{"compound": "FePbSn", "space_group": "Ima2", "method": "DFT (PBEsol)", "enthalpy of formation [eV/atom]": 0.14}
{"compound": "CCoCrFeY", "space_group": "Pmmm", "method": "DFT (PBEsol)", "DOS within ~0.2 eV of EF [states/eV per atom]": 0.956, "spin polarization ratio near the Fermi energy [%]": -7.85, "max. atomic spin moment ms [Bohr magnetons]": 1.290}
{"compound": "CNbZr", "space_group": "P-3m1", "system": "external pressure of 5 GPa", "method": "DFT (PBEsol)", "volume [Å3/atom]": 14.7}
{"compound": "Ga4S7Sn", "space_group": "Pc", "system": "biaxially strained by +2% in the (001) plane", "method": "DFT (PBEsol)", "volume [Å3/atom]": 23.8, "experiment": "unstrained Ga4S7Sn (Pc): volume = 22.91 Å³/atom (293 K, diffraction)"}
{"compound": "potassium hexabromoplatinate(IV)", "space_group": "P4/mnc", "method": "rSCAN", "theoretical lowest direct bandgap [eV]": 1.577}
{"compound": "Ba3N2", "space_group": "C2/m", "method": "DFT (PBEsol)", "DOS within ~0.4 eV of EF [states/eV per atom]": 0.519}
{"compound": "AlAsSiS", "space_group": "P3m1", "system": "+1% biaxial strain in the (0001) plane", "method": "LAK", "strong optical absorption onset E_onset at 10 μm⁻¹ [eV]": 3.140, "R(589 nm) [%]": 23.67, "index of refraction at 589 nm": 2.895, "k (589 nm)": 0.000, "index of refraction at 193 nm": 2.462, "k (193 nm)": 1.791}
{"compound": "cubic LaMn7O12", "system": "external pressure of 2 GPa", "method": "r2SCAN meta-GGA", "net magnetization [Bohr magnetons per atom]": 1.40, "experiment": "LaMn7O12 (C2/m): net moment = 0.2 μB/atom (a remanent moment, at a low temperature, by magnetisation measurements, on a polycrystal)"}